Calculated properties

[MACE-MPA-0 (machine-learned potential)] Sr2RuFeO6 [Fm-3m] (remark: not the ground state): volume per atom = 13 Å³/atom
[PBEsol] O3-NaO₂Rh: volume per atom = 11 Å³/atom [experiment: volume 10.75 Å³/atom (diffraction)]
[PET-OMat-S (machine-learned potential)] monoclinic AlGaIn₄P₆ [Pm]: volume per atom = 24 Å³/atom
[PET-OMAD-S (machine-learned potential)] chalcopyrite copper aluminum telluride: volume per atom = 27 Å³/atom
[PBE] monoclinic CoGe₄IrNi₆Si₄ [Pm]: volume per atom = 13 Å³/atom
[rigid-ion Morse (force field)] rhombohedral GeO₈SnTi₂ [R3m]: volume per atom = 24 Å³/atom
[MACE-MPA-0+D3(BJ) (machine-learned potential)] tetragonal ordered Cd₀.₅Zn₀.₅Se [P4̄m2]: volume per atom = 26 Å³/atom
[PBEsol] tetragonal CGeSi₂ [P4̄m2]: volume per atom = 15 Å³/atom
[Stillinger-Weber (force field)] orthorhombic ordered HgS₀.₂Te₀.₈ [Imm2]: volume per atom = 32 Å³/atom
[PBE] LiCoO2 [P63mc]: volume per atom = 8 Å³/atom [experiment: LiCoO2 (R-3m): volume 8.04 Å³/atom (298 K, diffraction)]
[r2SCAN] orthorhombic Ge₂Si₉Sn [Fmm2]: volume per atom = 23 Å³/atom
[LDA] Sr2SnTiO6 [P4/mmm]: volume per atom = 12 Å³/atom
[CHGNet 0.3.0+D3(BJ) (machine-learned potential)] 4H-tin(IV) sulfide [P6₃mc]: volume per atom = 22 Å³/atom
[r2SCAN] tetragonal thorium oxide sulfide [P4/nmm]: volume per atom = 18 Å³/atom [experiment: volume 17.62 Å³/atom (100 K, diffraction)]
[SevenNet-0 (machine-learned potential)] cubic barium yttrium niobate [Fm3̄m]: volume per atom = 16 Å³/atom [experiment: volume 14.99 Å³/atom (diffraction)]
[SevenNet-l3i5 (machine-learned potential)] rhombohedral AlGaO₆Sc₂ [R3]: volume per atom = 11 Å³/atom
[PBE] trigonal C₂PbSi [P3m1]: volume per atom = 14 Å³/atom
[LDA] bct elemental silicon [I4/mmm]: volume per atom = 21 Å³/atom [experiment: Si (Fd-3m): volume 20.02 Å³/atom (298 K, diffraction)]
[revPBE] 3C-carborundum [F4̄3m]: volume per atom = 11 Å³/atom [experiment: volume 10.35 Å³/atom (diffraction)]
[MACE-MPA-0 (machine-learned potential)] monoclinic NbO₈Sc₂Ta [Cm]: volume per atom = 13 Å³/atom
[LDA] orthorhombic CsHgSSbSe₂ [Cmc2₁]: volume per atom = 29 Å³/atom
[PBEsol] trigonal AlBN₂ [P3m1]: volume per atom = 8 Å³/atom
[PBE+D3(BJ)] 1T-PtSSe: volume per atom = 18 Å³/atom
[PBEsol] monoclinic AlCoNa₂O₄ [C2/m]: volume per atom = 9 Å³/atom
[WC] rock-salt ScN [Fm-3m]: volume per atom = 11 Å³/atom [experiment: volume 11.46 Å³/atom (diffraction)]
[PBEsol] monoclinic O₆Se₂Ti [P2₁/c]: volume per atom = 14 Å³/atom [experiment: volume 13.75 Å³/atom (diffraction)]
[PET-OMAD-S (machine-learned potential)] tetragonal BrClCsRb [P4/mmm]: volume per atom = 41 Å³/atom
[r2SCAN] rhombohedral Be₅Zr [R32]: volume per atom = 12 Å³/atom
[SevenNet-0+D3(BJ) (machine-learned potential)] monoclinic MgO₆Zn₅ [C2]: volume per atom = 12 Å³/atom
[r2SCAN] InAl2N3 [Cmc21]: volume per atom = 12 Å³/atom
[PBEsol] orthorhombic CuO₃PbSr [Imm2]: volume per atom = 15 Å³/atom
[r2SCAN] monoclinic AlAsGa₂InN₃ [Cm]: volume per atom = 16 Å³/atom